{"compound": "Al2SbAs", "space_group": "#115", "method": "r2SCAN", "volume [Å³/atom]": 26.1}
{"compound": "YNbO4 (yttrium orthoniobate)", "space_group": "#4", "system": "(100) surface, 10.2 Å thick film", "method": "PBE", "electron affinity [eV]": 3.78}
{"compound": "Ni2ZnCu (110)", "space_group": "#225", "system": "6.0 Å thick film", "method": "WC", "remark": "doubtful", "density of states within about 0.2 eV of the Fermi level [states/eV per atom]": 0.617}
{"compound": "WTi3Si3Ge", "space_group": "Pm", "method": "r2SCAN", "energy of formation [eV/atom]": -0.34}
{"compound": "Cd5Se2Te3", "space_group": "#160", "system": "P-on-Se substitution (site 2 of 2), doped with 25% phosphorus", "method": "PBE+D3(BJ)", "calculated gap between filled and empty levels [eV]": 0.000}
{"compound": "CdMgZn4Se6", "space_group": "P3m1", "method": "r2SCAN+D4", "hole mass (harmonic mean over directions) [m_e]": 0.449, "energy of mixing from CdZn5Se6 and CdMg5Se6 in the P3m1 structure [meV/atom]": 6.374}
{"compound": "Fe4B3 (001)", "space_group": "#15", "system": "11.2 Å thick film", "method": "PBE", "work function [eV]": 4.49}
{"compound": "Mo2S3Se", "space_group": "#12", "system": "2D slab, 3 monolayers", "method": "r2SCAN", "calculated band gap [eV]": 1.08, "observed": "Mo2S3Se (alloy, P63/mmc): optical gap = 1.79 eV (1 layer, photoluminescence)"}
{"compound": "IrCo3GeSi3", "space_group": "#146", "method": "PBE", "lattice constant a [Å]": 6.453, "lattice constant c [Å]": 8.007}
{"compound": "HfSnO4", "space_group": "P-421m", "system": "(100) surface, 9.7 Å film", "method": "PBEsol", "ionization energy [eV]": 7.89}
{"compound": "HfZrO4", "space_group": "P-421m", "system": "(001) surface, 12.9 Å film", "method": "PBE", "electron affinity [eV]": 2.08}
{"compound": "InAlS3 (11-20)", "space_group": "#161", "system": "6.4 Å thick film", "method": "PBE", "mean distance to the nearest neighbour [Å]": 2.348, "distance between the film's outermost nuclei [Å]": 5.533, "shortest distance between two atoms [Å]": 2.237}
{"compound": "Si3Ge2Sn (11-20)", "space_group": "#156", "system": "slab thickness 4.0 Å, H-passivated", "method": "PBE", "remark": "doubtful: it includes the strain energy of another functional's geometry", "surface energy relative to the bulk and H2 molecules [J/m²]": 0.198}
{"compound": "In2GaAlP4", "space_group": "#156", "system": "neutral Al on the P site (next to 1 Al and 3 In), 32 atoms per supercell", "method": "PBEsol", "mean outward shift of the defect site's first shell of neighbours [Å]": 0.103, "largest shift of a host atom [Å]": 0.284}
{"compound": "Ga5AlN6", "space_group": "P31m", "system": "neutral N vacancy (site 1 of 3), 36-atom cell, from the pure elements", "method": "PBE+D3(BJ)", "remark": "doubtful: it includes the strain energy of another functional's geometry", "defect formation energy [eV]": 4.08}
{"compound": "GaAl4As5 (010)", "space_group": "#8", "system": "6.0 Å thick film", "method": "PBE", "electron affinity [eV]": 4.93}